Computed values

| Formula | Symmetry | System | Functional | Remark | Result | experimental value |
|---|---|---|---|---|---|---|
| ordered TiGa0.5Al0.5 | P4/mmm | +0.75% (001) biaxial strain | DFT-PBE | without LO-TO splitting | highest phonon wavenumber at q = 0 (without LO–TO splitting) 296 cm-1 | - |
| rutile (titania) | - | +3% (100) biaxial strain | rigid-ion Morse (force field) | without LO-TO splitting | highest phonon wavenumber at q = 0 (without LO–TO splitting) 847 cm-1 | unstrained TiO2 (rutile, P42/mnm): highest zone-centre phonon 826 cm⁻¹ (B2g, highest Raman-active mode) |
| Cu2 La1 Sb4 Y1 | P4mm | uniaxial strain ∥ [100]: +2.4%, transverse dimensions constant | DFT-r2SCAN | - | average distance from each atom to its closest neighbor 2.916 Å; shortest Y–X distance (X in the first shell) 3.235 Å; longest Y bond length in the first coordination shell 3.344 Å | - |
| YTaO4 (yttrium orthotantalate) | P21 | -2% (001) biaxial strain | DFT-PBEsol | - | cell volume per atom 11.5 Å3/atom | unstrained YTaO4 (P2/c): volume 12.22 Å³/atom (diffraction) |
| ottemannite Sn2S3 | Pnma | +2% biaxial strain in the (010) plane | DFT (LDA) | - | cell volume per atom 22.8 Å3/atom | unstrained Sn2S3 (Pnma): volume 23.28 Å³/atom (diffraction) |
| Ba1 Fe2 O6 Ti1 | R3 | - | DFT-PBEsol | - | a-axis length 5.296 Å; cell parameter along the c axis 14.20 Å; crystallographic density D_x 5.675 g/cm3; average distance from each atom to its closest neighbor 2.000 Å | - |
| BiVP2Br2 | P-6m2 | - | r2SCAN+rVV10 | - | computed bandgap energy 0.00 eV | - |
| hcp lanthanum metal | P63/mmc | - | TPSS | - | near-Fermi-level density of states (DOS, window half-width ≈ 0.2 eV) 1.940 states/eV per atom; ⟨v_F⟩ 3.470 10⁵ m/s | - |
| ordered GeS1.4Se0.6 | P3m1 | - | optB88-vdW | - | near-Fermi-level density of states (DOS, window half-width ≈ 0.4 eV) 0.153 states/eV per atom | - |
| Ge7 Si4 Sn3 | R3m | R3m-type order, 29% pairs of dissimilar atoms | DFT-PBEsol | - | a-axis length 4.088 Å; cell parameter along the c axis 70.31 Å; crystallographic density D_x 4.781 g/cm3; average distance from each atom to its closest neighbor 2.456 Å | - |
| Ag1 As1 I1 Sb1 | Pmc21 | - | PET-OMAD-S (machine-learned potential) | doubtful: it relaxed to a cell whose proportions differ from the given one's by over 8% | bulk modulus B 22 GPa | - |
| Cd1 S2 Te2 Zn3 | Cmm2 | -1% (010) biaxial strain | rSCAN | - | computed smallest direct gap 1.094 eV | - |
| Hf2 O8 Si1 Sn1 | I-4m2 | +2.4% [110] uniaxial strain | DFT-PBE | - | average electron effective mass 0.54 m_0 | - |
| Ba3 F2 In2 O5 | I4/mmm | - | DFT-PBE | - | computed bandgap energy 1.42 eV | - |
| Ca1 Pb2 Zn2 | P4/nmm | keeping the CaZn2Ge2 lattice | DFT-PBE | - | near-Fermi-level density of states (DOS, window half-width ≈ 0.2 eV) 0.199 states/eV per atom | - |
| O6 Te1 W1 | P4mm | - | DFT-r2SCAN | doubtful: it includes the strain energy of another functional's geometry | E_form -1.60 eV per atom | - |
| Ga1 Ge1 In1 O7 Si1 | P1 | - | MACE-MPA-0 (machine-learned potential) | - | E_form -2.13 eV per atom | - |
| Ba2 O6 Pb1 Ti1 | P4/mmm | at a pressure of 4 GPa | PET-OMat-S (machine-learned potential) | - | cell volume per atom 14.3 Å3/atom | - |
| Ag3 Pt1 Sn4 | P2/m | - | DFT-PBEsol | - | Ag-site bond length averaged over the 8 nearest neighbours 2.831 Å | - |
| Sr2SnZrO6 | Amm2 | at 4 GPa | vdW-DF-C09 | doubtful | hole conductivity effective mass (directional harmonic mean) 1.311 m_0 | - |
| Be1 Cd4 Te8 Zn3 | Pm | - | DFT-r2SCAN | - | hole conductivity effective mass (directional harmonic mean) 0.309 m_0 | - |
| Ti2 W5 | Fmmm | -1% [100] uniaxial strain | PET-OMAD-S (machine-learned potential) | - | cell volume per atom 15.6 Å3/atom | - |
| 10H-SiC | P3m1 | -3.6% uniaxial strain along [0001], other dimensions held | optB88-vdW | - | computed bandgap energy 1.92 eV | unstrained SiC (4H): band gap 3.2 eV (approximate value) |
| InTe (indium(II) telluride) | P63/mmc | - | DFT (LDA) | without LO-TO splitting | highest phonon wavenumber at q = 0 (without LO–TO splitting) 210 cm-1 | - |